SrMg14ZnO16 in P4/mmm; HSE06; formation energy -2.6 eV per atom
LiLa4CuO8 in Cmmm; HSE06; formation energy -2.8 eV per atom
TmPt7Sn2 in I4/mmm; r2SCAN; formation energy -0.7 eV per atom
zinc-blende GaP in F-43m; r2SCAN; formation energy -0.5 eV per atom [measured: formation enthalpy = -102 kJ/mol (cubic)]
Zn2TeS in P-4m2; HSE06; formation energy -0.7 eV per atom
ZrRu3C in Pm-3m; r2SCAN; formation energy -0.4 eV per atom
Sm3Co2Ge4 in C2/m; r2SCAN; formation energy -0.7 eV per atom
Ta5WSe2 in P4mm, no spin; r²SCAN+rVV10; formation energy -0.4 eV per atom
Sc4CP2 in Pbam; PBEsol; formation energy -1.1 eV per atom
natisite-type Li2TiSiO5; r2SCAN; formation energy -2.9 eV per atom
Sr5CaO6 in C2/m; HSE06; formation energy -2.8 eV per atom
MgTi2O2(PO4)2 in P2_1/c; r²SCAN0; formation energy -3.0 eV per atom
pyrite-type GeN2 in Pa-3; r²SCAN+rVV10; formation energy 0.1 eV per atom
TiNb5 in C2/m; r2SCAN; formation energy 0.0 eV per atom
SrCa4(PO4)3F in P6_3; r2SCAN; formation energy -3.3 eV per atom
olivine MgMnSiO4; r²SCAN+U; formation energy -2.9 eV per atom
Li2Sn2Se3 in C2/m; r2SCAN; formation energy -0.8 eV per atom
Mg2GaPN4 in Pc; r2SCAN; formation energy -1.0 eV per atom
LaAl3(BO3)4 in R32; r²SCAN+U; formation energy -3.2 eV per atom
YPd in Pnma; r2SCAN; formation energy -0.9 eV per atom [measured: YPd (phase not stated): formation enthalpy = -190 kJ/mol (298 K, high temperature calorimetry)]
Mg2Zn17 in R-3m; r2SCAN; formation energy 0.0 eV per atom
ordered Hf0.5Ti0.5O2 in P-1; HSE06; formation energy -3.4 eV per atom [measured: HfTiO4 (orthorhombic alpha-PbO2 type, disordered, Pbcn): formation enthalpy = -2034 kJ/mol (powder, 298 K, oxide-melt solution calorimetry with tabulated oxide enthalpies)]
CuGaSeS in I2_12_12_1; r2SCAN; formation energy -0.6 eV per atom
NbV2O6 in P1; r²SCAN+U; formation energy -2.6 eV per atom